| Formula | Space group | System | Theory | Result | observed |
|---|---|---|---|---|---|
| ZrGeO4 | Cmmm | - | MACE-MPA-0 (machine-learned potential) | incompressibility 196 GPa | ZrGeO4 (I41/a): bulk modulus 238 GPa (high-pressure angle-dispersive powder X-ray diffraction) |
| WMoCSi | Pmm2, #25 | (100) biaxial strain, ε = +0.5% | PET-OMAD-S (machine-learned potential) | E_strain 0.611 meV/atom; ⟨σ∥⟩ (tension positive) 1.461 GPa | - |
| Hf3VSi8 | C222, #21 | - | r2SCAN | density 7.428 g/cm3; mean nearest-neighbour distance 2.564 angstrom; cell length a 8.432 angstrom; unit-cell edge length b 8.724 angstrom; unit-cell parameter c 4.930 angstrom; ⟨dNN⟩ (V site, 10-fold coordination) 2.698 angstrom | - |
| ordered Sn0.5Si0.5O2 | Cmmm, #65 | (001) biaxial strain, ε = +1% | HSE06@PBE | calculated band gap 3.9 eV | - |